Computed values

Within GW (G0W0@PBE), potassium auride oxide (Pm-3m, cubic) is found to have a calculated Eg of 0.83 eV.

sodium indate (R-3m, rhombohedral) (-0.5% strain applied along the [0001] axis) was studied in PBEsol, where its calculated Eg equals 2.01 eV. As measured, unstrained NaInO2 (R-3m) has a band gap of 3.85 eV (powder, diffuse reflectance).

boron subphosphide (R-3m, rhombohedral) was studied in HSE06@PBE, where its calculated Eg equals 3.25 eV. In the lab, B6P (R-3m) shows a band gap of 3.3 eV (boron carbide type, 300 K, indirect, E perpendicular to c, optical absorption).

KBr (Fm-3m) (on the lattice of KI) was studied in HSE06@PBE, where its calculated Eg equals 5.09 eV. Experimentally, unstrained KBr (Fm-3m) has a band gap of 7.4 eV.

HfN4Zr3 (P4/mmm, tetragonal) was studied in HSEsol, where its calculated Eg equals 0.00 eV.

Within PBE, rock-salt magnesium selenide is found to have a calculated Eg of 1.82 eV. Experiment gives MgSe (zinc blende, F-43m) a band gap of 4.05 eV (300 K).

Within r²SCANh, zinc-blende GaSb (F-43m) is found to have a calculated Eg of 0.99 eV. In the lab, it shows a band gap of 0.81 eV (zinc blende, 0 K, temperature-dependent photoluminescence).

Within HSE06@PBE, antifluorite Li2Se (Fm-3m) (-1% uniaxial strain along [111]) is found to have a calculated Eg of 3.75 eV.